C1 Ge1 O8 Si2 in C2, monoclinic
functional: PBEsol
computed energy band gap: 4.40 eV

α-quartz GeO2 in P3221
functional: PBE0@PBE
computed energy band gap: 5.82 eV
experiment: band gap = 6.6 eV (hexagonal, quartz type)

Ge2 Ru2 Th1 in I4/mmm, tetragonal, (100) facet, 8.5 Å film
functional: r2SCAN
computed energy band gap: 0.00 eV

ordered Zr₀.₅Ti₀.₅O₂ in Pmma, orthorhombic
functional: RPBE
computed energy band gap: 2.06 eV
experiment: Zr0.5Ti0.5O2 (alloy, Pbcn): band gap = 3.65 eV (diffuse reflectance at room temperature)